According to PET-OMat-S (machine-learned potential), EuBi2O4Br (P4/mmm) (+2.4% biaxial strain in the (001) plane) has an energy relative to the unstrained cell of 12.31 meV/atom and a mean in-plane stress, positive in tension of 4.334 GPa.
At the MACE-MPA-0 (machine-learned potential) level, ordered NiIn₀.₅Al₀.₅ (P4/mmm, no. 123) shows a shear modulus (Hill average) of 47.25 GPa, a Young's modulus (Hill average) of 127.9 GPa, an elastic constant C11 of 233.8 GPa, an elastic constant C12 of 66.61 GPa, an elastic constant C13 of 134.7 GPa and an elastic constant C33 of 165.9 GPa.
According to DFT (PBE), chalcopyrite ZnGeAs2 (I-42d) has a shear modulus (Hill average) of 36.82 GPa, a Young's modulus (Hill average) of 91.51 GPa, an elastic constant C11 of 93.33 GPa, an elastic constant C12 of 42.00 GPa, an elastic constant C13 of 42.55 GPa and an elastic constant C33 of 92.74 GPa.
At the r2SCAN meta-GGA level, Pb2HfSnO6 (Fm-3m) shows a formation energy of -2.22 eV per atom.
At the SevenNet-0 (machine-learned potential) level, KNaSb2O6 (R3) shows a bulk modulus of 38 GPa.
According to MACE-MPA-0 (machine-learned potential), rammelsbergite (nickel diarsenide) (Pnnm, no. 58) (biaxially strained by +2.4% in the (001) plane, cell otherwise fixed) has an energy relative to the unstrained cell of 15.17 meV/atom and a mean in-plane stress, positive in tension of 5.652 GPa.
At the MACE-MPA-0 (machine-learned potential) level, a sheet of GeS (on the lattice of GeSe) (remark: doubtful: it relaxed to a cell whose proportions differ from the given one's by over 8%) shows a lowest optical phonon at the zone centre (negative if imaginary) of 77.41 cm⁻¹.
According to HSE06 hybrid DFT, elpasolite Rb₂NaInF₆ has a calculated smallest direct gap of 7.778 eV.
According to DFT-LDA, hcp lanthanum (P6₃/mmc, no. 194) has a volume of 32.6 Å³ per atom. In experiments on La (Fm-3m), the volume is 37.13 Å³/atom (diffraction).
At the DFT-LDA level, Ag₂CuSn (P-6m2, no. 187) (P = 8 GPa) shows a density of states within about 0.2 eV of the Fermi level of 0.292 states/eV per atom.
According to DFT (PBE), Pt (platinum) has a density of states within about 0.2 eV of the Fermi level of 1.896 states/eV per atom, a mean Fermi velocity of 4.063 10⁵ m/s, a shear modulus (Hill average) of 54.36 GPa, a Young's modulus (Hill average) of 152.1 GPa, an elastic constant C11 of 306.6 GPa and an elastic constant C12 of 221.0 GPa. In experiments on it, the shear modulus is 62.2 GPa, the Young's modulus is 170 GPa (polycrystal, wire), the C11 is 347 GPa (cubic, single crystal, 298 K) and the C12 is 251 GPa (fcc).
At the r2SCAN+rVV10 level, TiMoTe₄ (P-6m2, no. 187) (P = 6 GPa) shows a density of states at the Fermi level of 0.279 states/eV per atom.
At the rev-vdW-DF2 level, ordered WSe₀.₇₅Te₁.₂₅ (P3m1, no. 156) (+1.6% isotropic strain within the (0001) plane) shows a volume of 24.1 Å³ per atom.
According to MACE-MPA-0 (machine-learned potential), HfTa₂Nb₂N₅ (I4mm, no. 107) (+0.8% isotropic strain within the (001) plane) has an energy relative to the unstrained cell of 2.493 meV/atom and a mean in-plane stress, positive in tension of 4.393 GPa.
According to DFT (PBE), zinc-blende SiGe (F-43m) (+0.75% biaxial strain in the (001) plane) has a volume of 22.3 Å³ per atom.
According to DFT (PBE), ordered Cd₀.₅Zn₀.₅O (P-4m2, no. 115) (-0.5% isotropic strain within the (100) plane) has an energy relative to the unstrained cell of 0.433 meV/atom and a mean in-plane stress, positive in tension of -0.799 GPa.